DFT results

| crystal | symmetry | case | measured | functional | result |
|---|---|---|---|---|---|
| ordered Na0.25Li0.75H | P4/mmm, #123 | temperature: 600, bands: hse06, doping: 20 | - | r²SCAN's bands fitted to HSE06's (with spin-orbit coupling) | band gap Eg used in the calculation (HSE06 including spin–orbit interaction, overlap counted as negative) 4.20 eV |
| Na3Ca2SbO6 | C2/m | - | - | r²SCAN | V/N 13.0 Å³ per atom |
| Hf2AuSb3 | P-4m2 | - | - | PBEsol | ξ0 (clean limit) 551 nm; electron–phonon coupling constant times mean square phonon energy 76 meV²; superconducting gap anisotropy on the Fermi surface 51 %; λL (clean limit) 56 nm; Allen–Dynes logarithmic average frequency 10.0 meV |
| zircon-type PrVO4 | - | - | - | r²SCAN | V/N 14.8 Å³ per atom |
| AuAlS2 | R-3m, #166 | - | - | r²SCAN, averaged at 300 K | direction-averaged hole mass 0.67 m₀ |
| RbNbBr6 | I-4, #82 | - | - | r²SCAN+rVV10 | ρ 3.95 g/cm^3; cohesion energy 3.33 eV atom⁻¹ |
| Ho2ZnTiO6 | P21/c, #14 | - | - | PBEsol | V/N 11.2 Å³ per atom |
| CuSiPS | Pca21 | - | - | r²SCAN | V/N 17.7 Å³ per atom |
| NaCa2SiN3 | C2/m, #12 | - | - | r²SCAN | V/N 13.3 Å³ per atom |
| ordered Ga0.5Al0.5N | P-4m2, #115 | temperature: 300 | - | Boltzmann equation in PET-MAD (on a structure that the potential relaxed and DFT didn't) | MLIP-BTE mean free path Λ50 at 50% thermal conductivity accumulation at 300 K 169.7 nm |
| CuAlSn2As4 | I-4 | - | - | HSE06 | total magnetic moment per atom 0.00 μ_B/atom |
| LiMgH3 | Pnma | - | - | r²SCAN | calculated band-gap energy 4.31 eV |
| TlBr3 | R-3m, #166 | - | - | r²SCAN+rVV10 | frequency of the lowest-lying optical mode 22 cm^-1; highest phonon frequency at Γ with the non-analytical term correction 226 cm^-1; frequency of Tl vibrating in phase with its periodic images 31 cm^-1 |
| CaY2SbPo2 | P-3m1 | - | - | r²SCAN+rVV10 | lowest Drude plasma frequency in any crystal direction 1.56 eV; largest principal plasma frequency 3.52 eV; square root of the Fermi-surface average of v_F² 6.36 10⁵ m/s; resistivity–mean free path product 35.0 10⁻¹⁶ Ω m²; resistivity–mean free path product along the most favorable axis 25.6 10⁻¹⁶ Ω m²; ρλ along the worst axis 129.0 10⁻¹⁶ Ω m² |
| pyrochlore Ho2Ti2O7 | - | - | density = 6940 kg/m³ | r²SCAN | ρ 7.03 g/cm^3 |
| NaAgBr2 | Pmmn, #59 | - | - | r²SCAN | V/N 30.3 Å³ per atom |
| KCu2VSe4 | Ama2, #40 | - | - | r²SCAN | maximum eigenvalue of the hole effective-mass tensor 1.882 m₀; VB1–VB2 splitting at the VBM 0.20 eV; complexity factor Nv*K* for electrons 1.5 |
| Sr(ClO2)2 | Ccce, #68 | - | - | r²SCAN+rVV10 | total magnetic moment per atom 0.00 μ_B/atom |
| SrMg4Sn3 | P4/mmm, #123 | element: Sr | - | a learned potential, harmonic, on a structure that the potential relaxed and DFT didn't | lowest zone-center optical phonon frequency (MLIP, imaginary shown as negative) 38 cm^-1; highest Γ-point phonon frequency without LO-TO splitting (machine-learning potential) 268 cm^-1; minimum phonon frequency over cell-doubling q-points with a machine-learned interatomic potential (negative values denote imaginary frequencies) 26 cm^-1; MLIP minimum phonon frequency ω_min (negative if imaginary, otherwise 0) 0 cm^-1; maximum phonon frequency (machine-learning potential) 273 cm^-1; ⟨ωph⟩ (ML potential) 149 cm^-1 |
| CaIn2Te4 | Cccm | temperature: 300 | - | r²SCAN+rVV10 | lattice thermal conductivity along the most conductive direction at 300 K (BTE, r2SCAN) 1.12 W/(m·K); direction-averaged phonon thermal conductivity of the isotopically pure crystal at 300 K from the Boltzmann transport equation with r2SCAN 0.80 W/(m·K); mean relative phonon linewidth at 300 K (dispersion-corrected r2SCAN) 4.0 %; off-diagonal share of the phonon thermal conductivity at 300 K (r2SCAN including dispersion interactions) 13 %; four-phonon contribution to the total scattering rate of heat-carrying phonons at 300 K (BTE, r2SCAN) 11 %; thermal-conductivity-weighted median phonon mean free path at 300 K from r2SCAN BTE calculations 14.6 nm |
| CaTi3N4 | R-3m | - | - | linear response in r²SCAN | λep 0.62 |
| Nb2O5 | C2, #5 | - | - | r²SCAN | total magnetic moment per atom 0.00 μ_B/atom |
| Ba2SrUO6 | R-3, #148 | - | - | the Bethe-Salpeter equation (on r²SCAN's bands) | E(S1) − E(T1) 395.5 meV; BSE binding energy of the lowest singlet exciton 1.645 eV |
| KBO2 | Fd-3m, #227 | - | - | r²SCAN | total magnetic moment per atom 0.00 μ_B/atom |
| Li3Cu2P2 | P63mc, #186 | - | - | r²SCAN | formation enthalpy -0.52 eV atom⁻¹ |
| ScOBr | Pmmn, #59 | - | - | r²SCAN+D4 | CBM effective mass 1.76 m₀ |
| RaBrF | P4/nmm | - | - | r²SCAN | total magnetic moment per atom 0.00 μ_B/atom |
| SmOBr | P4/nmm | - | formation enthalpy = -941.3 kJ/mol (with estimated heat capacities, at 298 K, by Knudsen effusion) | r²SCAN+rVV10 | formation enthalpy -3.25 eV atom⁻¹ |
| WNiB2 | Pmma, #51 | - | - | r²SCAN | V/N 9.3 Å³ per atom |
| AgI3 | C2, #5 | - | - | r²SCAN with spin-orbit coupling | VB-edge spin splitting Δv from r2SCAN 227 meV; r²SCAN spin-splitting energy ΔE at the CBM 35 meV; valley splitting Δv of the valence band edge at the r²SCAN level 227 meV |
| antifluorite K2Te | - | - | - | r²SCAN+rVV10 | calculated minimum direct band gap 2.60 eV |
| ordered Cd0.5Zn0.5S2C2N2 | I-4, #82 | - | - | r²SCAN | ion-clamped dielectric constant 3.18; lowest zone-centre optical mode frequency 39 cm^-1; highest phonon frequency at Γ with the non-analytical term correction 2225 cm^-1 |